| compound | space group | system | method | remark | result | lab value |
|---|---|---|---|---|---|---|
| monoclinic BaCClNS | P2_1/m | - | optB86b-vdW | doubtful: it includes the strain energy of another functional's geometry | energy of formation -1.3 eV/atom | - |
| C15 TiCo2 | Fd-3m | - | DFT (PBEsol) | - | density of states within about 0.4 eV of the Fermi level 1.405 states/eV per atom | - |
| rhombohedral Ag3SbSe3 | R3c | - | DFT (PBE) | - | lattice constant a 11.51 Å; lattice constant c 9.507 Å; density 6.236 g/cm³; mean distance to the nearest neighbour 2.570 Å; mean distance from Sb to its 3 nearest neighbours 2.645 Å | - |
| rhombohedral ordered InSe0.5S0.5 | R3m | 2D form, 3 layers thick | DFT-LDA | doubtful | ionization energy 6.0 eV | - |
| orthorhombic ordered Hf0.25Zr0.75O2 | Pmm2 | tantalum on the zirconium site (TaZr) (site 2 of 2), substitution level 1/6 | DFT (PBE) | - | lattice constant a 3.618 Å; lattice constant b 7.220 Å; lattice constant c 5.251 Å; change in volume per atom -0.331 % | - |
| hexagonal ordered Sn0.5Ge0.5 | P6_3mc | arsenic on the germanium site (AsGe), substitution level 1/18 | DFT (PBEsol) | doubtful | substitution energy 0.2 eV | - |
| CuGaSSe | Cc | - | DFT (PBEsol) | - | computed smallest direct gap 0.496 eV | CuGaSSe (I-42d): band gap 2.08 eV (experimental value quoted from Samanta) |
| rhombohedral ordered Ga0.25Al0.75As0.25Sb0.75 | R3m | (11-20) surface plane, 10.8 Å thick layer | DFT (PBE) | - | computed band gap 0.6 eV | - |
| AlIn2GaN4 | P-42m | - | GFN1-xTB (tight binding) | - | bulk modulus 86 GPa | - |
| orthorhombic Ga2O5Si | Pnma | neutral interstitial silicon (Si_{i}), 32-site supercell | HSE06@PBE | doubtful | computed widest gap near the Fermi level 1.801 eV | - |
| tetragonal Na3O4V | I-42m | (100) surface plane, 7.5 Å thick layer | DFT (PBE) | - | ionization energy 5.5 eV | - |
| GeSiN2O | P21 | (100) surface, 9.7 Å film | DFT (PBE) | - | surface energy 1.6 J/m2 | - |
| monoclinic As4Ca4GaLi | Cm | (010) surface plane, 4.2 Å thick layer | PBE+D3(BJ) | - | ionization energy 4.5 eV | - |
| tetragonal AgCuIn4 | I422 | magnesium on the silver site (MgAg), substitution level 1/4 | DFT (PBE) | - | density of states within about 0.4 eV of the Fermi level 0.384 states/eV per atom | - |
| YCrO3 | Pnma | (100) surface, 8.4 Å film | DFT (PBE) | not the ground state | surface energy 1.4 J/m2 | - |
| orthorhombic FeInS4Sc | Imma | - | MS2 | doubtful: it includes the strain energy of another functional's geometry | energy of mixing from FeIn2S4 and FeSc2S4 in the Fd-3m structure 16.72 meV/atom | - |